Task: estimate the DFT (r2SCAN) result for MgH₂CdO₂Cl₂ in P3m1, #156.
Answer: hole mass (harmonic mean over directions) 1.252 m_e

Task: estimate the rigid-ion Morse (force field) result for MnSiO₃ in R-3, #148.
Answer: volume 9.8 Å³/atom
As measured, MnSiO3 (P-1) has a volume of 11.60 Å³/atom (diffraction).

Q: What does PET-MAD-S 1.6+D3(BJ) (machine-learned potential) give for Cs₃K₂AgSb₂ in R-3m, #166?
A: The energy of formation is -0.56 eV/atom.

Q: What does DFT (r2SCAN) give for LaRu₂Ge₂ in I4/mmm, #139 (on the lattice of LaCo2Ge2) (remark: without LO-TO splitting)?
A: The top optical phonon is 309 cm-1.